Computed values

[DFT-r2SCAN] B19 PdTi: mean atomic volume = 16 Å³/atom [measured: PdTi (Pm-3m): volume = 16.08 Å³/atom (diffraction)]
[DFT-r2SCAN] ZrTiTe3 (space group P21/m): mean atomic volume = 27 Å³/atom
[DFT-r2SCAN] intermetallic V9Fe3Ga4 (space group Pm, monoclinic) (remark: the magnetic order is undecided): largest local moment = 2.14 Bohr magnetons, saturation magnetization = 0.07 T, abs(P(EF)) = 31 %
[PBEsol+DMFT at 600 K with a fixed double counting, paramagnetic] iron tin germanide (Fe3Sn2Ge3) (space group P-1, triclinic): calculated paramagnetic-phase band gap from dynamical mean-field theory = 0.0 eV, DMFT mass enhancement = 3.29, electronic specific heat coefficient γ per formula unit from dynamical mean-field theory = 118.4 mJ/(mol K²), largest DMFT instantaneous local moment m_inst along the spin quantisation axis = 2.18 Bohr magnetons, DMFT long-time local moment along one axis in the paramagnetic state, maximum over sites = 1.53 Bohr magnetons
[DFT-HSE06] potassium zinc arsenide (KZnAs) (space group P63/mmc, hexagonal): calculated Eg^dir = 1.16 eV, calculated Eg^SOC = 1.06 eV
[DFT-r2SCAN] Cd3Mg2TeS4 (space group I-4m2, tetragonal): calculated density = 4.10 g/cc, E_compound − E_competing phases = 42 meV per atom, energy of cohesion = 3.14 eV atom⁻¹
[DFT-r2SCAN] MnTl3 (space group P42/mnm): magnetization M = 0.0 μB per atom
[DFT-r2SCAN] GeSi7 (space group P1, triclinic): bulk modulus = 94 GPa
[r2SCAN+D4] C6N4 (space group P21/c, monoclinic): calculated Eg^dir = 2.35 eV
[r2SCAN+rVV10] ZrOTe (space group P4/nmm): mean atomic volume = 20 Å³/atom
[DFT-r2SCAN] strontium nickel hydride (Sr3Ni2H9) (space group P-3m1, trigonal), (10-11) face: surface energy σ = 0.6 J/m2
[DFT-r2SCAN] Ta2CoB2 (space group P4/mbm), (210) surface: work function φ = 4.8 eV